Computed values

1. lead monoxide (PbO) (Pnma, #62): DFT-r2SCAN E_hull (compound itself excluded from the hull) 46 meV atom⁻¹
2. Y16In15AlO48 (P-1): DFT-HSE06 volume per atom 12.7 A^3/atom
3. TiV2O7 (C2/m): DFT-HSE06 calculated E_g 2.81 eV
4. Sc2CuRbO4 (P-6m2, #187): DFT-HSE06 calculated direct gap E_g^dir 3.68 eV, calculated SOC-corrected band gap 3.51 eV, ρ_calc 4.59 g/cc, E_hull (compound itself excluded from the hull) 54 meV atom⁻¹
5. copper(II) telluride (CuTe) (P-3m1, #164): DFT-r2SCAN bulk elastic modulus 24 GPa
6. Ti5Si3Te (C2/c, #15): DFT-r2SCAN ρ_calc 5.10 g/cc, E_hull (compound itself excluded from the hull) 27 meV atom⁻¹, cohesive energy per atom 5.20 eV atom⁻¹, electronic DOS g(E_F) 0.55 per eV per atom
7. (110) AgLiB2S4 surface (I-4, #82): DFT-r2SCAN surface energy σ 0.25 J m⁻²
8. CuGePS (Pca2_1, #29): DFT-r2SCAN ρ_calc 4.42 g/cc, E_hull (compound itself excluded from the hull) 7 meV atom⁻¹, cohesive energy per atom 3.81 eV atom⁻¹
9. pyrite-type platinum dibismuthide, ISPIN = 1: r2SCAN+rVV10 volume per atom 25.5 A^3/atom; vs measured: PtBi2 (Pa-3): volume 25.09 Å³/atom (diffraction)
10. InSiAsO6 (P-31c): DFT-HSE06 calculated direct gap E_g^dir 4.87 eV, calculated SOC-corrected band gap 4.66 eV
11. dimagnesium silicate (Mg2SiO4) (Cmc2_1, #36), (130) surface plane: DFT-r2SCAN surface energy σ 0.88 J m⁻²
12. Ta8N13 (Pmm2, #25): DFT-r2SCAN area-averaged γ of the equilibrium crystal shape (ECS) 1.41 J m⁻², area fraction of the dominant facet family in the Wulff shape 44 %, flatness of the minimum-surface-energy crystal shape 1.12, equilibrium crystal shape (ECS) elongation 1, particle sphericity from the Wulff construction 0.89, E_form (5 nm NP) -1.084 eV atom⁻¹